Task: estimate the r2SCAN result for Li4O in Pmmn.
Answer: formation energy per atom -1.15 eV/atom

Q: What does r2SCAN give for Al3BC3 in Pnma?
A: The formation energy per atom is -0.22 eV/atom.

Q: What does r²SCAN+U give for Ca3CuOsO6 in R-3c?
A: The formation energy per atom is -2.32 eV/atom.

Q: What does r2SCAN give for Ca2Mg3CdNiS7 in R3m?
A: The formation energy per atom is -1.54 eV/atom.

Task: estimate the r²SCAN+rVV10 result for HfGeAs2 in Cmcm.
Answer: formation energy per atom -0.61 eV/atom

Q: What does r²SCAN+rVV10 give for Fe2SeS2 in P1?
A: The formation energy per atom is -0.39 eV/atom.

Q: What does r2SCAN give for CaPtH6 in R-3m?
A: The formation energy per atom is -0.46 eV/atom.

Q: What does r²SCAN+rVV10 give for Co2Au2Se5 in P21/m?
A: The formation energy per atom is -0.20 eV/atom.

Task: estimate the r2SCAN result for Mn5Fe2S8 in Aea2.
Answer: formation energy per atom -0.90 eV/atom

Q: What does r2SCAN give for CuHfF2 in P-4?
A: The formation energy per atom is -2.48 eV/atom.

Task: estimate the r²SCAN+U result for Bi2CoMnO6 in C2/c.
Answer: formation energy per atom -1.51 eV/atom

Q: What does r2SCAN give for Fe2CoNi5Al4 in P-3m1?
A: The formation energy per atom is -0.45 eV/atom.

Q: What does r2SCAN give for Nb7C2 in C2/m?
A: The formation energy per atom is -0.35 eV/atom.

When CoTiO3 (R-3) is measured, the formation enthalpy is -1208 kJ/mol (298 K, Kubaschewski's thermochemical tables).
Q: What does r²SCAN+U give for cobalt titanate in R-3?
A: The formation energy per atom is -2.51 eV/atom.

Task: estimate the r²SCAN+rVV10 result for YRu2O5 in P-1 (no spin).
Answer: formation energy per atom -1.89 eV/atom

Q: What does r²SCAN+rVV10 give for MgAg4Bi2 in C2/c?
A: The formation energy per atom is -0.04 eV/atom.